Calculated properties

compound, space group, case, theory, remark, result, experiment
AlInGe, P63/mmc, at 2 GPa, SevenNet-l3i5 (machine-learned potential), -, V/N 22.1 Å³/atom, -
tantalum nitride (TaN), I41md, -1.5% biaxial strain in the (110) plane, r2SCAN meta-GGA, -, calculated E_gap 0.80 eV, "unstrained TaN (ε, hexagonal, P-62m): band gap = 0 eV (a metal, no gap)"
beta-cristobalite silica, I-42d, -, DFT (PBEsol), -, V/N 15.1 Å³/atom, "SiO2 (P3221): volume = 12.56 Å³/atom (298 K, diffraction)"
SnCdSe2, R3m, -, DFT (PBEsol), -, V/N 32.2 Å³/atom, -
Mn5O8, C2/m, -3.6% uniaxial strain along [010], DFT (PBEsol), doubtful: this method may have relaxed the cell to another structure than the given one, "E_strained − E_unstrained 11.34 meV per atom; σ (uniaxial, tension positive) -9.805 GPa", -
rock-salt NaBr, Fm-3m, at 3 GPa, PET-OMAD-S+D3(BJ) (machine-learned potential), -, V/N 22.3 Å³/atom, NaBr (Fm-3m) at ambient pressure: volume = 26.64 Å³/atom (diffraction)
MoSSe, -, "2D sheet, -1% biaxial strain in its plane", Stillinger-Weber (force field), without LO-TO splitting, highest Γ-point phonon frequency 490 cm-1, -
Co4B3, C2/c, -, revTPSS, -, calculated E_gap 0.00 eV, -